Simulation summary

| crystal | space group | system | lab value | functional | volume per atom [Å3/atom] |
|---|---|---|---|---|---|
| tetragonal Co₃PdCu₄Be₂ | P4/mmm | - | - | r2SCAN | 10.7 |
| tetragonal PaMn₂Ga₂ | I4/mmm | - | - | r2SCAN | 18.1 |
| tetragonal Pt₈ReO₄(PO₄)(SO₄)₆ | P-4 | - | - | r2SCAN | 14.0 |
| rhombohedral Na₃FeSc₂Ir₂O₉ | R3m | - | - | r2SCAN | 11.3 |
| triclinic Sn₂NbTe₆ | P-1 | - | - | r2SCAN+rVV10 | 31.0 |
| orthorhombic Lu₂TiO₅ | Pnma | - | - | r2SCAN+U | 12.3 |
| Cu2Ge3O8 | C2/m | - | - | r2SCAN+U | 10.3 |
| Ca2SiO4 | Fddd | no spin | Ca2SiO4 (P21/c): volume = 12.32 Å³/atom (diffraction) | r2SCAN | 13.1 |
| tetragonal CoGeS₃ | P4₂/mnm | - | - | r2SCAN | 22.1 |
| orthorhombic Co₂InAlO₆ | Pna2₁ | - | - | r2SCAN+U | 9.9 |
| orthorhombic BiGaO₃ | Pmc2₁ | - | - | r2SCAN | 13.3 |
| monoclinic Nb₃In₆Si | P2/m | - | - | r2SCAN | 21.2 |
| SrNbVO6 | P212121 | - | - | r2SCAN+rVV10 | 12.4 |
| monoclinic Ag₂IrWO₆ | C2 | - | - | r2SCAN | 13.6 |
| orthorhombic Hf₂TiN₄ | Cmc2₁ | - | - | r2SCAN | 11.1 |
| tetragonal BaZnTi₂N₄ | P4/nmm | - | - | r2SCAN | 14.0 |